Simulation summary

| formula | space group | theory | heat of formation [eV/atom] | experiment |
|---|---|---|---|---|
| AgIn5Se8 | P-42m | DFT (r2SCAN) | -0.6 | - |
| CrB-type ZrPd | - | DFT (r2SCAN) | -0.7 | ZrPd (Cm): formation enthalpy -122.6 kJ/mol, or -0.6353 eV/atom (high-temperature mixing calorimetry at 1400 K) |
| SrCaBi | I4/mmm, No. 139 | DFT (r2SCAN) | -1.0 | - |
| Rb2VO2(AsO4) | P-1, No. 2 | DFT (r2SCAN) | -2.1 | - |
| LaRuGe | P4/nmm, No. 129 | DFT-PBE | -0.7 | - |
| RuSb2Te | Immm, No. 71 | DFT (r2SCAN) | -0.3 | - |
| PrPd2Si2 | I4/mmm, No. 139 | DFT-PBE | -0.9 | - |
| CdZnS2 | P-4m2, No. 115 | r²SCAN+rVV10 | -0.9 | - |